{"compound": "CdSbS2Br", "space_group": "C2/m", "method": "DFT (r2SCAN)", "net magnetic moment μ [μ_B/atom]": 0.00}
{"compound": "LaAuO3", "space_group": "Ama2", "method": "DFT (r2SCAN)", "crystallographic density Dx [g/cm^3]": 8.42, "formation energy ΔEcp relative to the most competing phases [meV/atom]": -76, "atomisation energy per atom [eV atom⁻¹]": 5.26}
{"compound": "monoclinic ordered W0.5Mo0.5Cl3", "space_group": "#15", "method": "r²SCAN+rVV10", "net magnetic moment μ [μ_B/atom]": 0.00}
{"compound": "Sb2O5", "space_group": "F-43m", "method": "DFT (r2SCAN)", "calculated band gap Eg [eV]": 0.64, "observed": "Sb2O5 (phase not stated): band gap = 3.0 eV (anodic passive film on the metal)"}
{"compound": "cubic VRu4Be3", "space_group": "#229", "method": "DFT (LDA)", "E_form [eV atom⁻¹]": -0.21}
{"compound": "RbLiS", "space_group": "P4/nmm", "method": "G0W0 with the Bethe-Salpeter equation (from r²SCAN)", "calculated optical energy gap from BSE on top of G0W0 [eV]": 4.42, "lowest G₀W₀-BSE excitation energy at Q = 0 [eV]": 4.48, "calculated binding energy of the exciton associated with the optical gap [eV]": 0.38}
{"compound": "tetragonal CsRa2Br5", "space_group": "#140", "method": "r²SCAN+rVV10", "V/N [Å³ per atom]": 38.2}
{"compound": "monoclinic Ba2Ca(BO3)2", "space_group": "#12", "method": "r²SCAN+rVV10", "V/N [Å³ per atom]": 13.6, "observed": "volume = 13.76 Å³/atom (diffraction)"}
{"compound": "rhombohedral Rb2Pt3Se4", "space_group": "#166", "method": "hybrid DFT (HSE06)", "calculated band gap Eg [eV]": 2.20}
{"compound": "orthorhombic NbWMo", "space_group": "#42", "method": "DFT (r2SCAN)", "bulk elastic modulus [GPa]": 253}
{"compound": "trigonal CaPdCl6", "space_group": "#163", "method": "r²SCAN+rVV10", "ΔE for Cl2 release [eV per molecule]": 0.50, "mass loss as Cl2 in the first decomposition step [%]": 9.9}
{"compound": "orthorhombic RbPrO2", "space_group": "#63", "system": "permittivity: PBEsol", "method": "an optimally tuned hybrid with PBEsol's permittivity", "remark": "4f levels left out", "calculated band gap Eg [eV]": 4.82}